crystal	symmetry	case	functional	remark	result	experiment
BaO	P63/mmc	at 4 GPa	PBEsol	-	lowest zone-center optical phonon frequency (negative if imaginary) 67.82 cm^-1	-
Sb4Se3	R-3m	+1% uniaxial strain along [1-100]	r2SCAN+D3(BJ)	-	lattice constant a 4.144 angstrom; lattice constant c 40.37 angstrom; ρ 6.045 g cm⁻³; average distance from each atom to its closest neighbor 2.852 angstrom; shortest center-to-vertex distance in the Se coordination polyhedron 2.812 angstrom; maximum distance from Se to its first-shell neighbors 2.999 angstrom	-
L12 Ni₃Pd	-	-	r²SCAN	doubtful	Fermi-surface average of vF 2.696 10⁵ m/s	-
Cu₃SeF₂	Immm	keeping the Ag₃SeF₂ lattice	PBEsol	-	mean density of states in a window of roughly ±0.2 eV centred on EF 0.268 states/eV per atom	-
Ta2NbS6	Cm	-	rVV10	-	calculated Eg 0.00 eV	-
HfTaSi	P4/nmm	-	r²SCAN	-	mean density of states in a window of roughly ±0.2 eV centred on EF 0.371 states/eV per atom; ħω_p (directional average) 4.380 eV; ħω_p,ab 4.951 eV; unscreened plasma frequency along c 2.918 eV; ρ × λ (directional average) 16.50 10⁻¹⁶ Ω m²; (ρλ)_ab 13.56 10⁻¹⁶ Ω m²	-
Mo2NiSi2	P4/mbm	-	HSE06	-	elastic tensor component C33 305.6 GPa; elastic tensor component C44 130.4 GPa; Poisson's ratio (Voigt–Reuss–Hill average) 0.310; polycrystalline longitudinal sound velocity 7.012 km/s; transverse wave speed cT in a polycrystalline solid 3.676 km/s; Debye temperature derived from elastic moduli 519.3 K	-
K₃InCl₆	R3̄	-	PBEsol	-	volume 30.4 Å³ per atom	K3InCl6 (P21/c): volume = 27.65 Å³/atom (295 K, diffraction)
ZnPt₂In	Pmm2	-	PBEsol	without LO-TO splitting	highest Γ-point phonon frequency 195 cm^-1	-
Ag₅Sn	P6̄2m	(0001) plane strained biaxially by +2%, remaining dimensions unchanged	HSE06	without LO-TO splitting	highest Γ-point phonon frequency 142 cm^-1	-
LiBaAgVSe4	I-4	-	HSE06	-	magnetic moment 0.12 μB/atom	-
Ta₂MnRu	Fm3̄m	-	rMS-RPBEl	-	mean density of states in a window of roughly ±0.2 eV centred on EF 0.696 states/eV per atom; Fermi-surface average of vF 3.508 10⁵ m/s	-
CN	Pnnm	-0.5% axial strain in the [010] direction	HSE06	-	maximum distance from C to its first-shell neighbors 1.578 angstrom; strain averaged over the two transverse directions 0.080 %	-
Cd₂Ag₃	Immm	-1.5% axial strain in the [001] direction	AM05	-	mean density of states in a window of roughly ±0.2 eV centred on EF 0.272 states/eV per atom; strain energy Es 1.130 meV per atom; σ_uniaxial (tensile > 0) -1.232 GPa	-
hexagonal close-packed barium metal	-	initial space group Cmcm	r²SCAN	-	volume 65.9 Å³ per atom	Ba (Im-3m): volume = 62.50 Å³/atom (5 K, diffraction)
NbS	I41md	-	optB86b-vdW	-	volume 15.7 Å³ per atom	NbS (P-6m2): volume = 15.55 Å³/atom (diffraction)
Li₂TlAsSe₄	I4̄2m	-	optB86b-vdW	doubtful: it includes the strain energy of another functional's geometry	E_f -0.56 eV atom⁻¹	-
CaAg₂S₂	P3̄m1	-	HSE06	-	calculated direct band gap 1.965 eV	-
InGa₂Al₂As₅	I4̄m2	-	LDA+SOC	-	calculated direct band gap 0.362 eV	-
MoB	I41/amd	+2.25% shear strain between [110] and [001]	HSE06	-	calculated Eg 0.00 eV	unstrained MoB (α, I41/amd): band gap = 0 eV (metallic, no gap)
Sc₂TiAlN	P4/mmm	-	MACE-MPA-0 (machine-learned potential)	-	E_f -1.05 eV atom⁻¹	-
BaMg₂As₂	C2/m	-	HSE06	-	calculated Eg 1.68 eV	-
AlGa₃PAsSb₂	Pm	-	r²SCAN	-	mean Ga–neighbor distance (4 nearest neighbors) 2.538 angstrom; mean Al–neighbor distance (4 nearest neighbors) 2.540 angstrom	-
Ba₃Hf₂O₇	I4/mmm	(100) in-plane biaxial strain of +0.75%	r²SCAN	-	strain energy Es 1.590 meV per atom; mean in-plane stress σ∥ (positive = tensile) 2.097 GPa	-